Calculated properties

At the HSE06@PBE level, Cs2Pb2Br3I3 [Pmmm] (under 2 GPa) shows a calculated Eg of 1.2 eV. Experimentally, Cs2Pb2Br3I3 (alloy, Pnma) has a band gap of 2.17 eV (film, 295 K, optical absorption).